Simulation summary

| Crystal | Space group | System | observed | Functional | Remark | Result |
|---|---|---|---|---|---|---|
| InP | - | (110) thin film, ≈10 Å thick, P → Sb substitution at the outermost P sites | - | HSE06@PBE | - | calculated band gap 0.8 eV |
| B<sub>3</sub>C<sub>6</sub>P<sub>2</sub>N | P1 | - | - | GGA-PBEsol | - | density 3.370 g/cm³; mean distance to the nearest neighbour 1.636 Å; lattice constant a 3.883 Å; lattice constant b 4.780 Å; lattice constant c 5.532 Å; mean distance from N to its 4 nearest neighbours 1.612 Å |
| NaLi<sub>3</sub>PbO<sub>4</sub> | P-1 | - | - | LDA | - | mean electron mass 0.36 m_e |
| wurtzite GaSb | P6<sub>3</sub>mc | (10-10) surface plane, slab thickness = 7.6 Å | GaSb (F-43m): ionisation energy 4.71 eV (photothreshold) | r²SCAN | - | ionization energy 4.7 eV |
| ordered In<sub>0.5</sub>Ga<sub>0.5</sub>Se | P6<sub>3</sub>mc | two-dimensional structure, 1-layer slab | - | PBE+D3(BJ) | doubtful | ionization energy 6.0 eV |
| PbBi<sub>2</sub>Te<sub>4</sub> | - | two-dimensional structure | - | GGA-PBE | - | hole mass (harmonic mean over directions) 0.601 m_e |
| Pd<sub>2</sub>Si | Pnma | - | - | r²SCAN | - | density of states within about 0.4 eV of the Fermi level 0.182 states/eV per atom |
| cementite-type Pd<sub>3</sub>P | - | (010) surface plane, slab thickness = 3.7 Å | - | LDA | - | work function 4.7 eV |
| θ-Al2O3 | C2/m | - | volume 9.37 Å³/atom (diffraction) | PET-MAD-S 1.6+D3(BJ) (machine-learned potential) | - | volume 9 Å³/atom |
| Ge<sub>2</sub>PBr | - | Te<sub>Br</sub> in a sheet, 1 out of 8 | - | GGA-PBEsol | - | lattice constant a 3.725 Å; lattice constant b 4.441 Å; height between the outermost atoms 8.539 Å; mean distance from the doped site to its 2 nearest neighbours 2.665 Å; change in area per atom 0.266 % |
| MnS | - | (001) thin film, ≈12 Å thick, Mn → Cd substitution at the outermost Mn sites | - | GGA-PBE | - | density of states within about 0.2 eV of the Fermi level 0.440 states/eV per atom; spin polarisation near the Fermi level 12.69 %; largest spin moment on one atom 3.895 μB |
| zinc-blende GaP | F-43m | (110) surface, 3.8 Å film | electron affinity 3.45 eV (single crystal, (110) face, cleaved surface, approximate preliminary value, photoemission) | HSE06@PBE | - | electron affinity 3.5 eV |
| SnSb<sub>2</sub>Te<sub>4</sub> | R-3m | two-dimensional structure, thickness of 2 layers | - | HSEsol | - | calculated smallest direct gap 0.522 eV |
| ordered Ge<sub>0.5</sub>Si<sub>0.5</sub>O<sub>2</sub> | P2<sub>1</sub>/c | neutral Ge<sub>Si</sub>, 36-atom supercell, referenced to the pure elements | - | GGA-PBEsol | doubtful | defect formation energy 3.0 eV |
| TiTaC<sub>2</sub> | R-3m | (10-10) surface plane, slab thickness = 3.6 Å | - | PET-OMAD-S (machine-learned potential) | - | surface energy 3.2 J/m2 |
| CdO | Fm-3m | - | volume 12.94 Å³/atom (diffraction) | rSCAN | - | volume 13 Å³/atom |